Calculated properties

We ran OFR2 on HfBi2 [P4/nmm] and found that its volume is 26.3 Å³ per atom.
We ran r²SCAN on ordered Hf1.5Zr0.5Sb [C2/m] and found that its volume is 22.1 Å³ per atom.
When LaCu2B2C [I4/mmm] is calculated with r²SCAN, the volume is 12.6 Å³ per atom.
When half-Heusler TiPdSn is calculated with LDA, the volume is 18.6 Å³ per atom.
When ordered YScSe1.5S0.5 [Pm] (-1% biaxial strain parallel to (001)) is calculated with r²SCAN, the volume is 21.3 Å³ per atom.
We ran r²SCAN on ordered Cd0.25Zn0.75Se [P-4m2] (-1.5% biaxial strain parallel to (110)) and found that its volume is 23.9 Å³ per atom.
Experiment gives ZrPtGe (Pnma) a volume of 16.91 Å³/atom (295 K, diffraction). We ran PET-OMat-S (machine-learned potential) on ZrPtGe [F-43m] and found that its volume is 19.9 Å³ per atom.
When CrRh4 [I4/m] is calculated with PET-OMat-S (machine-learned potential), the volume is 13.7 Å³ per atom.